First-principles data

1. tantalum disilicide (TaSi2) in P3112, no. 151, Hf_Ta, 1 in 9: DFT (PBEsol) electronic density of states near the Fermi level (within about 0.4 eV) 0.287 states/eV per atom
2. dicobalt phosphide (Co2P) in Pnma, no. 62: DFT (PBE) (remark: doubtful) electronic density of states near the Fermi level (within about 0.4 eV) 0.922 states/eV per atom
3. NaCu4SO3 in P3m1, no. 156: WC electronic density of states near the Fermi level (within about 0.4 eV) 0.373 states/eV per atom
4. LiPdGa2 in Fm-3m, neutral Pd-on-Ga antisite, 32-atom cell: DFT (LDA) electronic density of states near the Fermi level (within about 0.4 eV) 0.274 states/eV per atom
5. iron monoselenide (FeSe) in P4/nmm, no. 129, Sb_Se, 6.25% Sb: DFT (PBE) (remark: doubtful) electronic density of states near the Fermi level (within about 0.4 eV) 0.864 states/eV per atom
6. RuCuAl4 in R-3m: DFT (PBEsol) electronic density of states near the Fermi level (within about 0.4 eV) 0.387 states/eV per atom
7. SrGa2Al2 in C2/m, no. 12, La_Sr, 25% La: DFT (PBEsol) electronic density of states near the Fermi level (within about 0.4 eV) 0.307 states/eV per atom
8. SnHgSeTe in Pm, no. 6, As_Se (next to 1 Hg and 5 Sn), under -1.6% of biaxial strain in the (100) plane ({100} on the underlying tetragonal axes), 25% As: DFT (LDA) electronic density of states near the Fermi level (within about 0.4 eV) 0.352 states/eV per atom
9. ordered Si2.5GeSn0.5C in R3m, no. 160, B_C (site 1 of 2), 25% B: GFN1-xTB (tight binding) electronic density of states near the Fermi level (within about 0.4 eV) 0.221 states/eV per atom
10. CuSnO2 in P4mm, no. 99, Ga_Cu, 25% Ga: DFT (LDA) electronic density of states near the Fermi level (within about 0.4 eV) 0.186 states/eV per atom
11. RuCoNi2Si8 in P4/mmm, no. 123, Co_i⁰, 24-atom cell: DFT (r2SCAN) electronic density of states near the Fermi level (within about 0.4 eV) 0.275 states/eV per atom
12. Ta2MoSiN2 in Amm2, no. 38: DFT (PBE) electronic density of states near the Fermi level (within about 0.4 eV) 0.367 states/eV per atom
13. Ta3TiC4 in C2/m: DFT (PBEsol) electronic density of states near the Fermi level (within about 0.4 eV) 0.310 states/eV per atom
14. Fe2AlB2 MAB phase: DFT (PBE) electronic density of states near the Fermi level (within about 0.4 eV) 0.469 states/eV per atom, spin polarization near the Fermi level -5.27 %, maximum local spin moment 1.228 Bohr magnetons [observed: ordered moment = 1.4 μB (orthorhombic AlFe2B2 type, for Fe, neutron powder diffraction)]
15. La3Pd3As4 in I-43d, no. 220: DFT (PBEsol) electronic density of states near the Fermi level (within about 0.4 eV) 0.773 states/eV per atom
16. ordered W0.75Mo0.25Si2 in P2/m, no. 10, V_W⁰ (site 1 of 2), 24-atom cell: DFT (LDA) electronic density of states near the Fermi level (within about 0.4 eV) 0.121 states/eV per atom
17. TiNiSi2 in P4/mmm, no. 123, Pd_Ni, 1 in 8: DFT (PBEsol) electronic density of states near the Fermi level (within about 0.4 eV) 0.524 states/eV per atom
18. Sn2Si in Imma, no. 74, Al_Sn (next to 4 Sn), 1 in 20: DFT (r2SCAN) electronic density of states near the Fermi level (within about 0.4 eV) 0.133 states/eV per atom
19. La2Ni2In in P4/mbm, neutral Ni-on-In antisite, 30-atom cell: DFT (PBEsol) electronic density of states near the Fermi level (within about 0.4 eV) 0.711 states/eV per atom
20. TiSSe, Br_Se in a sheet, 25% Br: DFT (LDA) electronic density of states near the Fermi level (within about 0.4 eV) 0.418 states/eV per atom
21. ordered Si0.75Ge0.25 in Cc, no. 9: GFN1-xTB (tight binding) electronic density of states near the Fermi level (within about 0.4 eV) 0.183 states/eV per atom, enthalpy of mixing ΔH_mix with respect to pure Ia-3 silicon and Ia-3 germanium -75.52 meV per atom
22. HfTa2C3 in Cmcm: DFT (PBEsol) (remark: doubtful) electronic density of states near the Fermi level (within about 0.4 eV) 0.283 states/eV per atom
23. LiPtF6 in R-3, no. 148: DFT (PBE) (remark: doubtful) electronic density of states near the Fermi level (within about 0.4 eV) 0.608 states/eV per atom
24. LaIrP in I41md, no. 109: DFT (PBEsol) electronic density of states near the Fermi level (within about 0.4 eV) 0.610 states/eV per atom
25. Ti4CN3 in P4/mmm, no. 123, N_C⁰, 32-atom cell: DFT (PBEsol) electronic density of states near the Fermi level (within about 0.4 eV) 0.373 states/eV per atom
26. Co3NiSi8 in Pmmm, neutral Co vacancy (site 2 of 2), 24-atom cell: WC electronic density of states near the Fermi level (within about 0.4 eV) 0.264 states/eV per atom
27. NbW7C8 in Fm-3m: RPBE electronic density of states near the Fermi level (within about 0.4 eV) 0.503 states/eV per atom
28. Ti4CSe in F222, no. 22: DFT (PBEsol) electronic density of states near the Fermi level (within about 0.4 eV) 0.867 states/eV per atom
29. MoReS2Te2 in Imm2, no. 44, P_S (next to 1 Mo and 2 Re), 25% P: DFT (PBE) electronic density of states near the Fermi level (within about 0.4 eV) 0.531 states/eV per atom
30. Ta2AgAl5 in P4/mmm, neutral Ta-on-Al antisite (next to 8 Al and 4 Ta), 32-atom cell: DFT (r2SCAN) electronic density of states near the Fermi level (within about 0.4 eV) 0.469 states/eV per atom
31. WMoIrCo4Cu in Pm, no. 6: DFT (PBEsol) electronic density of states near the Fermi level (within about 0.4 eV) 0.895 states/eV per atom, mixing enthalpy with respect to Amm2 WMoIrCo5 and Amm2 WMoIrCu5 24.36 meV per atom
32. Pt2SSe2Te in Pm, As substituting for Te, 25% As: DFT (LDA) electronic density of states near the Fermi level (within about 0.4 eV) 0.279 states/eV per atom